First-principles data

Q: What does mBEEF give for V4W3 in C2/m, no. 12?
A: The electronic density of states near the Fermi level (within about 0.4 eV) is 1.001 states/eV per atom.

Task: estimate the r2SCAN+SOC result for PdNi2B in Cmcm.
Answer: electronic density of states near the Fermi level (within about 0.4 eV) 0.686 states/eV per atom

Task: estimate the DFT-PBEsol result for a (010) slab of LaPTe (about 8 Å thick (on the ordered crystal's own axes), with Se for the outermost Te).
Answer: calculated energy gap 0.2 eV

Q: What does vdW-DF2 give for AgAuCu4Y6 in I4/mmm, no. 139?
A: The volume is 23 Å^3/atom.

Q: What does DFT-PBEsol give for Sc substituting for Hf in Cs2Ag2HfSe4 in C222 (1 in 4)?
A: The calculated maximum bandgap in the neighbourhood of the Fermi energy is 1.843 eV and the calculated E_LUMO − E_HOMO is 0.000 eV.

Q: What does DFT-HSE06 give for the F6FrRh(11-20) surface in R-3, no. 148 (12.0 Å film) (remark: doubtful: the cell isn't fully relaxed)?
A: The calculated energy gap is 1.8 eV.

Task: estimate the DFT-HSE06 result for the BiO4V(100) surface in C2, no. 5 (9.5 Å film).
Answer: IP 8.3 eV

Q: What does DFT-HSE06 give for As2FeZr6 in P-62m, no. 189?
A: The bulk modulus B is 133 GPa.

Q: What does DFT-PBEsol give for the (010) surface of Ge3SSeTe in Cm (5.9 Å film)?
A: The conduction band minimum below the vacuum level is 4.3 eV.

Task: estimate the r2SCAN0 result for Zn substituting for Hg (Zn_Hg) in β-HgS (3.7% Zn) (remark: doubtful: differences from other cells or methods may come from unequal k-meshes, smearings or other settings).
Answer: calculated maximum bandgap in the neighbourhood of the Fermi energy 1.420 eV and calculated E_LUMO − E_HOMO 1.420 eV
In the lab, HgS (F-43m) shows an optical gap of 0.54 eV (film, absorption edge from transmission and reflection).

Task: estimate the PET-OMat-S (machine-learned potential) result for Br substituting for S (site 3 of 5) in Zr2Sn3S5Se5 in P3m1 (1 in 15) (remark: doubtful: it includes the strain energy of another functional's geometry).
Answer: substitution energy E_sub -0.1 eV

Task: estimate the DFT-r2SCAN result for In substituting for Ca in Ca4Al6O13 in I-43m (1 in 8).
Answer: total magnetic moment per cell 0.999 μB and largest on-site spin moment 0.301 μB

Task: estimate the DFT-HSE06 result for Cl substituting for Fe (Cl_Fe) (site 2 of 2) in 6H-BaFeO3 (1 in 6) (remark: doubtful).
Answer: substitution energy E_sub 5.1 eV

Task: estimate the SevenNet-l3i5 (machine-learned potential) result for Se substituting for O (Se_O) (site 3 of 3) in La3O3Sn in P-1, no. 2 (1 in 12).
Answer: substitution energy E_sub 3.3 eV

Q: What does DFT-HSE06 give for AsGeMgP in I212121, no. 24?
A: The bulk modulus B is 67 GPa.

Task: estimate the DFT-PBEsol result for Li substituting for Al in chalcopyrite CuAlSe2 in I-42d (1 in 8).
Answer: substitution energy E_sub 0.7 eV

Task: estimate the DFT-PBEsol result for Ta8Ru in I4/mmm.
Answer: c33 291.3 GPa, c44 73.73 GPa, Poisson's ratio (Voigt–Reuss–Hill average) 0.371, longitudinal sound speed in the polycrystalline material 4.278 km s⁻¹, shear sound speed (polycrystalline) 1.935 km s⁻¹ and Θ_D (elastic) 252.2 K

Q: What does r2SCAN+rVV10+SOC give for Pb substituting for Ga (Pb_Ga) in GaLaRh in P4/nmm, no. 129 (1 in 8)?
A: The electronic density of states near the Fermi level (within about 0.4 eV) is 0.669 states/eV per atom.

Task: estimate the DFT-PBEsol result for N substituting for O (N_O) in infinite-layer BaCuO2 (1 in 16) (remark: doubtful).
Answer: electronic density of states near the Fermi level (within about 0.4 eV) 0.405 states/eV per atom

Q: What does r2SCAN+D3(BJ) give for MoIr6Ga in P4/mmm?
A: The electronic density of states near the Fermi level (within about 0.4 eV) is 0.577 states/eV per atom.

Q: What does DFT-r2SCAN give for C8Mg3Sr in Cm, no. 8 (remark: doubtful)?
A: The hole effective mass (harmonic mean over directions) is 4.857 m₀.

Task: estimate the DFT-PBEsol result for the Co2Cr(010) surface in Cmcm, no. 63 (19.1 Å film).
Answer: mean nearest-neighbor separation 2.408 Å, geometric slab thickness excluding atomic radii 17.67 Å and smallest interatomic separation 2.386 Å

Task: estimate the DFT-r2SCAN result for Sb substituting for S (Sb_S) (site 1 of 2) in Ag2Al2S3Se in C2, no. 5 (1 in 12).
Answer: cell length a 12.20 Å, cell parameter along the b axis 5.759 Å, cell length c 5.891 Å, average bond length at the dopant site (4 nearest neighbors) 2.659 Å and change in average atomic volume 2.340 %

Q: What does DFT-HSE06 give for Cd substituting for Mg (Cd_Mg) in AlMgRh2 in P4/mmm, no. 123 (1 in 8)?
A: The substitution energy E_sub is 0.9 eV.